Computed values

[PET-OMATPES (a learned potential that was trained on r2SCAN), at its own relaxed structure and not DFT's] intermetallic ScAu2 (I4/mmm): E_form = -0.87 eV atom⁻¹ [lab value: formation enthalpy = -0.8644 eV/atom (high-temperature direct synthesis calorimetry)]
[r²SCAN] dimolybdenum nitride (Mo2N) (I41/amd): cohesive energy = 5.66 eV atom⁻¹
[r2SCANh] thallium lead iodide (TlPbI3) (Cmcm): theoretical minimum direct energy gap = 3.02 eV [lab value: band gap = 2.25 eV (single crystal)]
[r2SCANh] Mn7SiO12 (I41/acd): local spin moment on Mn = 4.22 μ_B